First-principles data

We ran DFT-r2SCAN on orthorhombic FeNbP [#62] and found that its plasma energy ħω_p along a is 1.6 eV, its ħω_p,b is 2.0 eV and its ħω_p,c is 1.8 eV.
When MgMn5Se6 [C2/m] is calculated with DFT-r2SCAN, the Mg a-axis RMS displacement at 298 K is 0.109 Å, the rms displacement u_rms of Mg along [010] at T = 298 K is 0.109 Å, the u_rms of Mg along c at 298 K is 0.109 Å, the Mn a-axis RMS displacement at 298 K is 0.112 Å, the rms displacement u_rms of Mn along [010] at T = 298 K is 0.115 Å and the u_rms of Mn along c at 298 K is 0.113 Å.
When Tm2CdS4 [Fd-3m] (at 300 K) is calculated with DFT-r2SCAN, the median mean free path of heat carriers is 170 nm, the median velocity of the phonons responsible for heat conduction is 2.1 km/s and the thermal-conductivity-weighted median phonon lifetime is 74 ps.
We ran DFT-r2SCAN on tetragonal zircon bismuth vanadate [#141] (remark: without LO-TO splitting) and found that its top zone-centre optical mode is 877 1/cm. In the lab, it shows a highest zone-centre phonon of 858 cm⁻¹ (Raman).
When orthorhombic bismuth oxyiodate [#29] is calculated with r2SCAN+rVV10 and r2SCAN, the highest electromechanical coupling k² in the thickness-shear mode is 13.7 %, the maximum effective transverse piezoelectric coefficient e31,f is 0.85 C m⁻² and the largest energy harvesting figure of merit e31,f²/ε is 3.3 GPa.
When electrons in orthorhombic BaBr6Th [#51] is calculated with HSE06 with spin–orbit coupling, the Seebeck coefficient at room temperature and a carrier concentration of 1e+18 cm⁻³ is -545 uV/K, the Seebeck coefficient at room temperature and a carrier concentration of 1e+19 cm⁻³ is -348 uV/K and the Seebeck coefficient at room temperature and a carrier concentration of 1e+20 cm⁻³ is -167 uV/K.
We ran r2SCAN+rVV10 on tetragonal As4CdIn2Sn [#121] and found that its mean vibrational frequency is 145 1/cm, its TD derived from the average phonon frequency is 277 K, its widest gap in the phonon density of states is 14 1/cm, its vibrational zero-point energy is 26.9 meV atom⁻¹ and its constant-volume specific heat capacity at 298 K is 0.250 J/g·K.
When tetragonal tetrapalladium sulfide [#114] is calculated with DFT-r2SCAN, the linear thermal expansion coefficient αa at room temperature is 12.5 10⁻⁶/K, the b-axis CTE at room temperature is 12.5 10⁻⁶/K and the coefficient of thermal expansion (CTE) in the c direction at room temperature is 22.0 10⁻⁶/K.
We ran r2SCAN with spin–orbit coupling on rhombohedral As4Ga4HgS [#160] (remark: The undoped crystal's own electrons and holes change the coefficient by 10 μV/K or more up to 10¹⁸ per cm³ at 900 K, and the second set's often at heavier doping and lower temperature too. Those values hang on the gap, and on giving electrons and holes the same relaxation time. r2SCAN usually makes a gap too narrow. HSE06 gives these bands a gap of 1.01 eV) and found that its intrinsic carrier conc. (T = 300 K) is 1.3e+13 cm^-3, its intrinsic carrier conc. (T = 600 K) is 1.6e+16 cm^-3 and its intrinsic carrier conc. (T = 900 K) is 2.5e+17 cm^-3.
When cubic antiperovskite Ca3NP is calculated with DFT-r2SCAN, the highest longitudinal-optic (LO) polar mode frequency is 498 1/cm.
We ran r2SCAN+U on rhombohedral cobalt titanate [#148] (temperature: 300 K) and found that its median mean free path of heat carriers is 54 nm, its median velocity of the phonons responsible for heat conduction is 3.9 km/s and its thermal-conductivity-weighted median phonon lifetime is 10 ps.
We ran DFT-r2SCAN on α-Al3Dy and found that its (1/ρ)(dρ/dT) at room temperature is 0.38 % per K, its ρ(77 K) is 1.5 μΩ·cm, its 300 K resistivity of a 8 nm line along the most conductive of the three axes is 30 μΩ·cm, its current-weighted MFP at room temperature is 17 nm, its Drude lifetime τD at room temperature is 19 fs and its Wiedemann–Franz estimate of κe at room temperature is 57 W m-1 K-1.